First-principles data

We ran HSE06 on tetragonal Zn₂AlTaN₄ (space group I4̄) (temperature: 300) and found that its lattice thermal conductivity (LTC) along the highest-LTC direction, HSE06-BTE, 300 K is 45.13 W/m·K, its isotopically pure mean κL at room temperature (HSE06, BTE) is 45.86 W/m·K, its 4ph share of the total scattering rate of heat-carrying phonons at room temperature (HSE06 phonon BTE) is 5.0 %, its κ-weighted median phonon MFP (HSE06, BTE, 300 K) is 234.8 nm, its HSE06 lattice thermal conductivity in the a direction at room temperature from the phonon BTE is 44.04 W/m·K and its κL along b at room temperature (BTE, HSE06) is 44.04 W/m·K.
When monoclinic CaLa₄O₆ (space group C2/m) is calculated with r²SCAN, the density is 6.20 g/cm3, the energy relative to the most stable decomposition products is 119 meV per atom, the cohesive energy is 6.42 eV per atom and the N(EF) is 0.17 per eV per atom.
We ran r²SCAN on Th3P4-type Ti3N4 (space group I-43d) and found that its average volume per atom is 9.1 Å³/atom.
We ran r²SCAN on half-Heusler MgAuSn (space group F-43m) and found that its absolute reflectance anisotropy between polarizations at 633 nm is 0 points and its CIELAB a* − b* is 53.
We ran r²SCAN on the (10-12) surface of CaBe3O4 (space group P-62c) (remark: perhaps lowered by a distortion) and found that its surface energy per unit area is 1.04 J/m².
When FeWO4 (space group P2/c) is calculated with r²SCAN, the max. atomic moment is 3.50 Bohr magnetons, the magnetisation μ0M is 0.63 T, the absolute DOS spin polarization at EF is 100 % and the min(E_non-FM) − EFM is 5 meV per magnetic atom. In experiments on it, the ordered moment is 4.75 μB (for Fe, 30 K, neutron powder diffraction).
We ran r²SCAN on tetragonal ScBi₂ (space group P4/nmm) and found that its total magnetic moment per atom is 0.00 μB/atom.
We ran r²SCAN+rVV10 on monoclinic CoFeO₂(OH)₂ (space group C2/m) and found that its incompressibility is 132 GPa.
When orthorhombic Al₂VO₅ (space group Cmcm) is calculated with r²SCAN+U, the average volume per atom is 10.0 Å³/atom.
When monoclinic NaCa₂Ni₂V₂O₈(AsO₄) (space group P2₁/c) is calculated with r²SCAN+U, the shear elastic modulus is 45 GPa and the Young modulus is 117 GPa.
We ran phonons alone in r²SCAN, at 300 K on hexagonal ScTiNbB₆ (space group P6mm) and found that its electron λ_mfp (300 K, r2SCAN) is 24.5 nm.
We ran r²SCAN+rVV10 on LaBiTe (space group P4/nmm) and found that its average volume per atom is 32.5 Å³/atom.
We ran strained cells' levels (r²SCAN, without spin-orbit coupling) on monoclinic As₂Te₂Se (space group P2₁/c) (temperature: 600, bands: hse06, carriers: electrons, doping: 19) and found that its CBM deformation potential E_def is 1.1 eV.
We ran r²SCAN on trigonal Ce₂Dy₆Lu₄Pt₃Al₂Sn₇O₄₂ (space group P3̄m1) and found that its average volume per atom is 12.2 Å³/atom.
When hexagonal Ti₃W₂ReSi₁₂ (space group P6₄22) is calculated with r²SCAN, the shear elastic modulus is 156 GPa and the Young modulus is 369 GPa.
We ran r²SCAN on tetragonal SnWO₄ (tin(II) tungstate) (space group I4₁/a) and found that its density is 7.05 g/cm3, its energy relative to the most stable decomposition products is 79 meV per atom and its cohesive energy is 5.71 eV per atom.
When the hexagonal Y₃InCN(101̄0) surface (space group P6₃mc) is calculated with r²SCAN, the vacuum work function is 3.00 eV.
When monoclinic Ag₂Pd₃Se₄ (space group P2₁/c) (temperature: 300) is calculated with Boltzmann equation in the hybrid HSE06, the mode-averaged relative phonon linewidth ⟨Γ/ω⟩ (HSE06 + BTE, 300 K) is 2.98 % and the wave-like tunneling fraction of κL at room temperature from the Boltzmann transport equation with HSE06 is 16.21 %.
We ran r²SCAN on orthorhombic LiNbN₂ (space group Pnma) and found that its formation energy from the elements is -1.14 eV per atom.
When the orthorhombic Ba₂CeS₄(001) surface (space group Pbam) is calculated with r²SCAN+rVV10, the surface energy per unit area is 0.74 J/m².
When fluorite cadmium difluoride is calculated with r²SCAN, the shear elastic modulus is 35 GPa and the Young modulus is 94 GPa. Experiment gives it a shear modulus of 32.62 GPa (fluorite, 295 K, Hill average of single-crystal constants, ultrasonic pulse).
We ran r²SCAN+rVV10 on tetragonal BaCd₂Zn₂Se₄S (space group P4̄m2) and found that its shear elastic modulus is 23 GPa and its Young modulus is 61 GPa.
We ran PBEsol on cubic SrCaNi₂H₆ (space group Fm3̄m) and found that its incompressibility is 97 GPa.
We ran r²SCAN on tetragonal BePdSe₂ (space group P4₂/mmc) and found that its density is 5.84 g/cm3, its energy relative to the most stable decomposition products is 37 meV per atom and its cohesive energy is 3.87 eV per atom.